First-principles data

- strontium zinc oxide (SrZnO₂) (P3₁21, #152): HSE06 computed E_g^dir 3.85 eV, computed E_gap with SO coupling 3.84 eV; vs experiment: SrZnO2 (Pnma): band gap = 3.95 eV (nanostructure, optical absorption edge)
- MnGa2Se4 (P-42m): r²SCAN+rVV10 computed E_g^dir 1.21 eV; vs experiment: MnGa2Se4 (defective chalcopyrite, I-4): band gap = 2.67 eV (single crystal, 0 K, temperature-dependent optical absorption)
- potassium praseodymium neptunium oxide (K₂PrNpO₆) (Fm3̄m, #225): r2SCAN (remark: 4f levels left out) computed E_g^dir 1.48 eV, computed E_gap with SO coupling 1.07 eV, computed smallest direct gap including spin–orbit coupling (SOC) 1.08 eV
- barium magnesium germanide (BaMgGe) (P6₃/mmc, #194): r2SCAN computed E_g^dir 0.24 eV
- SrUCl6 (R-3): r²SCAN+U computed E_g^dir 1.94 eV, computed E_gap with SO coupling 1.57 eV
- C₁₈H₄N₂O₄ (P2₁/c, #14): HSE06 computed E_g^dir 2.43 eV, computed E_gap with SO coupling 2.40 eV
- Sn₂GeF₆ (P1̄, #2): HSE06 computed E_g^dir 4.38 eV, computed E_gap with SO coupling 4.32 eV, computed smallest direct gap including spin–orbit coupling (SOC) 4.36 eV
- thallium lead molybdenum oxide (Tl₂PbMo₂O₈) (R3̄m, #166): HSE06 computed E_g^dir 4.36 eV, computed E_gap with SO coupling 3.92 eV, computed smallest direct gap including spin–orbit coupling (SOC) 3.92 eV
- C8H6Br4 (P21/c): HSE06 computed E_g^dir 4.16 eV, computed E_gap with SO coupling 4.10 eV
- K₂NpSbO₆ (Fm3̄m, #225): HSE06 computed E_g^dir 2.55 eV
- Rb2K2CdAs2 (R-3m): HSE06 computed E_g^dir 1.30 eV, computed E_gap with SO coupling 1.19 eV
- cesium potassium lanthanum chloride (CsK₂LaCl₆) (R3, #146): HSE06 computed E_g^dir 6.74 eV, computed E_gap with SO coupling 6.55 eV
- lead uranium fluoride (PbUF₆) (Cmme, #67): HSE06 computed E_g^dir 3.38 eV
- lead uranium sulfide (PbU₂S₅) (P2₁/c, #14): HSE06 computed E_g^dir 1.88 eV
- cesium sodium uranium chloride (Cs₃Na₂UCl₉) (P3̄m1, #164): HSE06 computed E_g^dir 3.29 eV
- BaSmCuO₂(BO₃) (P4bm, #100): r2SCAN (remark: 4f levels left out) computed E_g^dir 1.36 eV